{"formula": "MgZnMo2N4", "sg": "P-3m1", "xc": "MACE-MPA-0 (machine-learned potential)", "mean atomic volume [A^3/atom]": 10.0}
{"formula": "ZrCo7", "sg": "P-6m2, hexagonal", "xc": "MACE-MPA-0 (machine-learned potential)", "bulk modulus K [GPa]": 185}
{"formula": "Co5Ni4", "sg": "I4/mmm, tetragonal", "xc": "DFT (PBEsol)", "E_f [eV atom⁻¹]": 0.00}
{"formula": "TaMoCo4", "sg": "P-3m1", "xc": "r2SCAN meta-GGA", "bulk modulus K [GPa]": 212}
{"formula": "Ag2ZnSnS3Te", "sg": "Cm, monoclinic", "case": "under +3% shear between [100] and [010]", "xc": "MN15", "computed VBM–CBM gap [eV]": 2.31}
{"formula": "TlKIn2O2", "sg": "Cm, monoclinic", "xc": "MACE-MPA-0 (machine-learned potential)", "E_f [eV atom⁻¹]": -0.97}
{"formula": "LuAlH6", "sg": "R-3m, rhombohedral", "xc": "PET-OMat-S (machine-learned potential)", "mean atomic volume [A^3/atom]": 8.0}
{"formula": "Ca2HfO4", "sg": "I4/mmm, tetragonal", "xc": "r2SCAN meta-GGA", "mean atomic volume [A^3/atom]": 14.1}
{"formula": "V10Fe", "sg": "C2/m", "xc": "HSE06 hybrid DFT", "computed VBM–CBM gap [eV]": 0.00}
{"formula": "BaCu2P2", "sg": "I4/mmm", "case": "+2.4% biaxial strain in the (100) plane", "xc": "r2SCAN meta-GGA", "mean atomic volume [A^3/atom]": 19.9}
{"formula": "Ni6InGaN", "sg": "P42/mmc, tetragonal", "xc": "r2SCAN meta-GGA", "electronic density of states near the Fermi level (within about 0.4 eV) [states/eV per atom]": 0.590, "total energy with respect to the F-43m-ordered phase [meV per atom]": -13.13}
{"formula": "LiHfRhGe", "sg": "F-43m, cubic", "xc": "HSE06 hybrid DFT", "E_f [eV atom⁻¹]": -0.90}
{"formula": "Fe6InGe", "sg": "P4/mmm, tetragonal", "case": "under +1.5% shear between [110] and [001]", "xc": "HSE06 hybrid DFT", "remark": "doubtful: it relaxed to a cell whose proportions differ from the given one's by over 8%", "electronic density of states near the Fermi level (within about 0.2 eV) [states/eV per atom]": 0.412, "spin polarisation near the Fermi level [%]": -49.98, "max. atomic spin moment m_s [Bohr magnetons]": 3.180, "E(ε) − E(0) [meV per atom]": 0.941, "shear stress [GPa]": 1.426}
{"formula": "TiMoReSe6", "sg": "Cm", "case": "-3.6% biaxial strain in the (010) plane", "xc": "optB88-vdW", "electronic density of states near the Fermi level (within about 0.2 eV) [states/eV per atom]": 0.235}
{"formula": "Cd2Zn2Hg2S3Se3", "sg": "P1, triclinic", "xc": "Stillinger-Weber (force field)", "mean atomic volume [A^3/atom]": 24.6}
{"formula": "orthorhombic diiron nitride", "xc": "DFT (PBEsol)", "mean atomic volume [A^3/atom]": 9.0, "experimental value": "Fe2N (P-31m): volume 9.75 Å³/atom (diffraction)"}